Simulation summary

- Ni6BSn2(111) (space group Fm-3m), 17.4 Å film: r2SCAN density of states N(E) averaged over approximately EF ± 0.2 eV 0.647 states/eV per atom
- rhombohedral lanthanum ferrite: PBEsol (remark: doubtful) atomic volume 11.2 Å³/atom [experimental value: LaFeO3 (Pnma): volume = 12.10 Å³/atom (50 K, diffraction)]
- In6P3As2Sb (space group P1), neutral In monovacancy (site 6 of 6), 36-atom cell: PBEsol theoretical HOMO-LUMO gap 0.000 eV
- AgIrMo5Ti (space group Pmm2), substitutional Mg on the Ag site, 1 in 4: r2SCAN density of states N(E) averaged over approximately EF ± 0.4 eV 0.927 states/eV per atom
- BiAuRb2 (space group Cmcm), substitutional Mg on the Au site, 12.5% Mg: HSE06 theoretical widest gap in the density of states around EF 0.968 eV, theoretical HOMO-LUMO gap 0.000 eV
- AgPt3La2Ge4 (space group C222), substitutional Sb on the Ge site (site 3 of 3), 1 in 12: LDA (remark: doubtful: it includes the strain energy of another functional's geometry) energy of substitution -0.12 eV
- Al5Ni3Pt2(110) (space group P2/m), 8.2 Å film: HSE06 work function φ 4.50 eV
- Sn2Ni8Sb(001) (space group Immm), 5.5 Å film: r2SCAN+rVV10 work function φ 4.62 eV
- SnIn2Rh2 (space group P-3m1): HSE06 theoretical band-gap energy 0.00 eV
- rhombohedral antimony (space group R-3m), substitutional Ta atom, 1 in 54: r2SCAN+rVV10 density of states N(E) averaged over approximately EF ± 0.4 eV 0.262 states/eV per atom
- In2AgAsSe2(100) (space group I-4m2), 6.4 Å film: WC work function φ 4.70 eV
- PtLaBN(100) (space group P4/nmm), 9.5 Å film: HSE06 work function φ 3.03 eV
- La4Ni3Bi8 (space group P-4m2), Sn substituting for Bi (site 2 of 4), 1 in 16: GAM density of states N(E) averaged over approximately EF ± 0.4 eV 0.788 states/eV per atom
- CuLa2Si2(010) (space group C2/m), 6.3 Å film: PBEsol work function φ 3.37 eV
- Tl2CaI4(100) (space group C2/m), 6.5 Å film: TM CBM depth below vacuum 3.07 eV
- MnCuSrTe3(010) (space group P21/m), 6.2 Å film: PBEsol work function φ 3.83 eV
- Ag3Pd4 (space group Immm): r2SCAN compression modulus 146 GPa
- Bi4Y5S (space group I4/m), neutral Y monovacancy (next to 4 Bi and 2 S), 30-atom cell, from the pure elements: PBEsol defect formation energy 2.55 eV
- AuPt2Ru(11-20) (space group R-3m), 8.3 Å film: SOGGA work function φ 5.08 eV
- SnCdRb2Te4 (space group I-42m), neutral F interstitial, 32-atom cell, from the pure elements: PBEsol (remark: doubtful) defect formation energy -2.00 eV
- Al2GaIn5As8 (space group Pm): HISS theoretical widest gap in the density of states around EF 1.228 eV, theoretical HOMO-LUMO gap 1.228 eV
- ZnMn2O6 (space group P-31m), neutral O monovacancy, 27-atom cell, from the pure elements: PBEsol defect formation energy 0.88 eV
- Ca6TaO8 (space group Fm-3m): r2SCAN density of states N(E) averaged over approximately EF ± 0.4 eV 0.312 states/eV per atom
- PtPdTa8 (space group P-1): EAM (force field) Voigt–Reuss–Hill shear modulus 60.21 GPa, modulus of elasticity (Hill average) 162.8 GPa, maximum zone-centre phonon frequency ω_max of the modelled cell 169.3 cm^-1, enthalpy of mixing ΔH_mix from the I4/m end members Ta4Pt and Ta4Pd 0.347 meV/atom, Poisson's ratio (Voigt–Reuss–Hill average) 0.352, longitudinal wave velocity of the polycrystalline aggregate 4.026 km/s